Simulation summary

Calculations on Al6NP3Sb2 [P3m1] with MACE-MPA-0 (machine-learned potential) yield a volume of 22 Å³/atom. Calculations on zinc blende ZnS (+1% uniaxial strain parallel to [111]) with revPBE+D3(BJ) yield an energy relative to the unstrained cell of 0.770 meV/atom and a uniaxial stress, positive in tension of 1.295 GPa. With PBE+U, we obtain for ZnCoPb2O4 [P4/mmm] a density of states within about 0.2 eV of the Fermi level of 0.139 states/eV per atom, a spin polarisation near the Fermi level of -8.99 % and a largest spin moment on one atom of 2.607 μB. With DFT (PBE), we obtain for NiPd6Rh21 [P4mm] an energy of formation of 0.1 eV/atom. Calculations on a sheet of Pb2SSe with DFT (PBE) yield an ionization energy of 4.2 eV. Calculations on MoCrCN [P-6m2] (P = 8 GPa) with DFT (PBEsol) yield a volume of 9 Å³/atom. Calculations on WSnO5 [I4mm] with r2SCAN meta-GGA yield an energy of formation of -1.9 eV/atom. With DFT (PBE), we obtain for La3Si2N3O4 [Immm] a hole mass (harmonic mean over directions) of 0.947 m_e. With rSCAN, we obtain for FeTh2S5 [C2/c] (magnetic ordering: ferromagnetic) a largest spin moment on one atom of 3.445 μB. Calculations on fcc Ag with WC yield a density of states within about 0.4 eV of the Fermi level of 0.271 states/eV per atom. Calculations on AlScLa2O6 [P4/mmm] with r²SCAN+rVV10 yield a computed band gap of 3.4 eV. Calculations on 2H-ZnSe (biaxially strained by +3% in the (0001) plane, cell otherwise fixed) with DFT (PBE) yield a lowest optical phonon at the zone centre (negative if imaginary) of 54.83 cm⁻¹. With GLLB-SC, we obtain for SiO2 [Ama2] (+2% (100) biaxial strain) a mean electron mass of 0.60 m_e. As measured, SiO2 (amorphous) has an electron mass of 0.5 m_e (film, tunnelling effective mass, thermally grown thin oxide, Fowler-Nordheim tunnelling). Calculations on NbN [P63mc] with DFT (PBE) yield a density of states within about 0.2 eV of the Fermi level of 0.292 states/eV per atom and a mean Fermi velocity of 3.100 10⁵ m/s. Calculations on MoCr2N3 [P-62m] (P-62m-ordered, unlike-pair fraction 42%) with DFT (PBE) (remark: doubtful) yield a density of 7.499 g/cm³, a mean distance to the nearest neighbour of 2.067 Å, a lattice constant a of 4.806 Å and a lattice constant c of 5.357 Å. Calculations on Bi4S3Te3 [R3m] with revPBE+D3(BJ) yield a computed smallest direct gap of 0.317 eV. When Bi2Te1.5S1.5 (alloy, R-3m) is measured, the band gap is 0.2 eV (ARPES at 10-80 K). With DFT (PBEsol), we obtain for Au [C2/m] a density of states within about 0.2 eV of the Fermi level of 0.290 states/eV per atom and a mean Fermi velocity of 12.57 10⁵ m/s. With MACE-MPA-0 (machine-learned potential), we obtain for Na2Pt [P63/mmc] (+1.5% biaxial strain in the (10-10) plane) a volume of 22 Å³/atom. Calculations on InSc2YN4 [I4/mmm] (applied [110]–[001] shear of +6.75%) with r2SCAN meta-GGA (remark: doubtful: two programs disagree under PBEsol) yield a hole mass (harmonic mean over directions) of 0.411 m_e. With SevenNet-l3i5+D3(BJ) (machine-learned potential), we obtain for Zr2Se3S [Cm] a bulk modulus of 38 GPa. With HSE06@PBE, we obtain for a 2D slab of SnGeSeTe (remark: doubtful) an electron affinity of 3.3 eV. With PET-OMAD-S (machine-learned potential), we obtain for TiHfN2 [P4/mmm] (-1% (001) biaxial strain) a lowest optical phonon at the zone centre (negative if imaginary) of 200.9 cm⁻¹. Calculations on Al2CoTa [P4/mmm] with RPBE (remark: doubtful) yield a net moment of 0.1 μB/atom. With r2SCAN meta-GGA, we obtain for rutile NbO2 a bulk modulus of 258 GPa. When NbO2 (tetragonal, I41/a) is measured, the bulk modulus is 235.42 GPa (296 K, adiabatic, Hill average from single-crystal constants, ultrasonic pulse). With SevenNet-0 (machine-learned potential), we obtain for Mn2Ti Laves phase (+1% (0001) biaxial strain) an energy relative to the unstrained cell of 1.655 meV/atom and a mean in-plane stress, positive in tension of 2.057 GPa. Calculations on CoGe [P213] (on the lattice of CoSi) with PET-MAD-S 1.6 (machine-learned potential) (remark: without LO-TO splitting) yield a top optical phonon of 377 cm-1. With EAM (force field), we obtain for Al3Ni2Co [P21/m] a volume of 11 Å³/atom. Calculations on half-Heusler BiPtLu with SevenNet-0 (machine-learned potential) yield an energy of formation of -1.0 eV/atom. Calculations on InAg [C2/m] (+1.5% (001) biaxial strain) with DFT-LDA (remark: doubtful) yield an energy relative to the unstrained cell of 2.655 meV/atom. Calculations on TaCe3O6Cl3 [P63/m] (biaxially strained by +2.4% in the (0001) plane, cell otherwise fixed) with DFT (PBEsol) yield a largest spin moment on one atom of 0.665 μB, an energy relative to the unstrained cell of 10.92 meV/atom and a mean in-plane stress, positive in tension of 4.855 GPa. Calculations on FeCuCa2O4 [P4/mmm] (biaxially strained by +3.6% in the (001) plane, cell otherwise fixed) with PBE+rVV10L yield a net moment of 0.4 μB/atom. Calculations on vacancy-ordered double perovskite PtCs2Cl6 [Fm-3m] (biaxially strained by +1.5% in the (001) plane, cell otherwise fixed) with DFT (PBEsol) yield a lowest optical phonon at the zone centre (negative if imaginary) of 45.22 cm⁻¹, a mean electronic relative permittivity of 3.150 and a long-wavelength refractive index (mean over directions) of 1.775. Measurements on unstrained PtCs2Cl6 (cubic I1_1, Fm-3m) find a refractive index of 1.757 (at 589 nm).